Crystal; Symmetry; Case; Method; Remark; Result; lab value
CsMgF3; Pm-3m; +2.4% biaxial strain in the (001) plane; DFT (LDA); -; calculated band gap 6.53 eV; -
hafnium vanadium nitride (Hf2VN3); P-3m1, no. 164; -; PET-MAD-S 1.6 (machine-learned potential); -; "shear modulus (Hill average) 141.1 GPa; Young's modulus (Hill average) 355.9 GPa; elastic constant C11 417.1 GPa; elastic constant C12 153.5 GPa; elastic constant C13 168.0 GPa; elastic constant C33 418.9 GPa"; -
ZrNBr; -; sheet; DFT-PBEsol; -; ionization potential 6.25 eV; -
cubic perovskite lead hafnate; -; started as Pmmm; DFT-HSE06; -; calculated band gap 3.50 eV; PbHfO3 (perovskite, Pbam): band gap 3.4 eV (optical measurement)
potassium lanthanum ruthenium oxide (KLaRu2O6); P4/mmm, no. 123; -; AM05; doubtful; net moment 0.00 μB per atom; -
tantalum vanadium oxide (TaVO5); Pm, no. 6; -; DFT (LDA); -; calculated smallest direct gap 1.235 eV; -
strontium yttrium nickel oxide (Sr3YNiO6); R-3c, no. 167; -; PBE+U; -; "lattice constant a 9.836 Å; lattice constant c 11.32 Å"; -
MgW intermetallic; Cmmm, no. 65; -1.5% biaxial strain in the (001) plane; DFT-PBEsol; -; volume 16.2 Å³ per atom; unstrained MgW (P2/c): volume 32.58 Å³/atom (diffraction)
hafnium titanium nitride (HfTiN); Cmmm, no. 65; -1.5% uniaxial strain along [100]; DFT-PBEsol; -; calculated band gap 0.00 eV; -
ordered HgSe0.5Te0.5; P-4m2, no. 115; -1.5% uniaxial strain along [001]; MACE-MPA-0 (machine-learned potential); -; lowest optical phonon at the zone centre (negative if imaginary) 20.26 cm⁻¹; -
lithium gold rhenium oxide (LiAuRe2O8); I-4, no. 82; -; DFT-PBE; -; calculated band gap 1.32 eV; -
scandium gallium aluminum nitride (Sc3GaAlN5); R3m, no. 160; on the lattice of Sc3InAlN5; DFT-PBE; without LO-TO splitting; top optical phonon 642 cm⁻¹; -
lanthanum scandium aluminum oxide (La2ScAlO6); P-6m2, no. 187; -; PBEsol0; -; calculated smallest direct gap 5.726 eV; -
S1 Se5 Sn3; P3m1, no. 156; -; rev-vdW-DF2; -; "density 5.612 g/cm³; mean distance to the nearest neighbour 2.714 Å; lattice constant a 3.834 Å; lattice constant c 18.20 Å; mean distance from the Sn site to its 6 nearest neighbours 2.720 Å"; -
lanthanum yttrium nickel selenide (LaYNi2Se6); P4/mmm, no. 123; -; PET-MAD-S 1.6 (machine-learned potential); -; lowest optical phonon at the zone centre (negative if imaginary) -93.72 cm⁻¹; -
Al1 Ga3 P3 Sb1; Amm2, no. 38; -; DFT-r2SCAN; -; volume 22.4 Å³ per atom; -
K3FeF6; Fm-3m; -; PET-OMat-S (machine-learned potential); -; volume 17.8 Å³ per atom; -
B11 TiAu; P4/nmm, no. 129; -; DFT-r2SCAN; -; density of states within about 0.2 eV of the Fermi level 0.503 states/eV per atom; -
L12 ScPt3; Pm-3m, no. 221; -; r2SCAN+rVV10; -; volume 15.7 Å³ per atom; volume 15.45 Å³/atom (diffraction)
Cd1 Hg1 S1 Te1; P3m1, no. 156; +2% biaxial strain in the (0001) plane; DFT-HSE06; -; calculated band gap 0.00 eV; -
magnesium cadmium zinc oxide (Mg2CdZnO4); P3m1, no. 156; +1.2% biaxial strain in the (11-20) plane; DFT-PBE; -; "lattice constant a 3.388 Å; lattice constant c 11.03 Å; density 4.454 g/cm³; mean distance to the nearest neighbour 2.024 Å; shortest distance from Cd to its first shell of neighbours 2.177 Å; longest distance from Cd to its first shell of neighbours 2.266 Å"; -
olivine lithium iron arsenate; Pnma, no. 62; -; DFT-PBEsol; not the ground state; volume 11.0 Å³ per atom; -
4H-silicon carbide; P6_3mc, no. 186; +0.5% biaxial strain in the (0001) plane; DFT-PBE; -; volume 10.6 Å³ per atom; unstrained SiC (R3m): volume 10.34 Å³/atom (diffraction)
As1 Sb1 Se2 Te1; R3m, no. 160; -; GW (G0W0@PBEsol); doubtful: the k-points may have missed a band edge, or a crossing of bands; calculated smallest direct gap 0.436 eV; -
vanadium telluride (V2Te3); R-3, no. 148; +2% biaxial strain in the (0001) plane, other dimensions held; optB86b-vdW; -; net moment 0.81 μB per atom; -
B1 Ga2 N4 Sc1; P3m1, no. 156; -; DFT-r2SCAN; -; mean electron mass 0.78 electron masses; -
Pb6 S5 Se1; P-3m1, no. 164; +1.5% biaxial strain in the (0001) plane; DFT-PBE; -; "lattice constant a 4.336 Å; lattice constant c 20.62 Å; density 7.330 g/cm³; mean distance to the nearest neighbour 3.030 Å; shortest distance from Se to its first shell of neighbours 3.100 Å; longest distance from Se to its first shell of neighbours 3.100 Å"; -
Cd4 Mg4 S5 Se3; R3m, no. 160; -; DFT-PBE; doubtful: it includes the strain energy of another functional's geometry; energy of formation -0.96 eV per atom; -
copper zinc sulfide (CuZnS2); C2/m, no. 12; -; DFT-PBE; doubtful: it includes the strain energy of another functional's geometry; energy of formation -0.27 eV per atom; -
ordered Sn0.125Si0.875; Pm, no. 6; -; GFN1-xTB (tight binding); -; volume 23.0 Å³ per atom; -
tantalum niobium nitride (Ta5NbN6); Cm, no. 8; -; DFT-r2SCAN; -; "shortest distance from Nb to its first shell of neighbours 2.179 Å; longest distance from Nb to its first shell of neighbours 2.182 Å"; -
indium aluminum oxide (InAlO3); Pm-3m, no. 221; -; DFT-r2SCAN; -; volume 9.9 Å³ per atom; -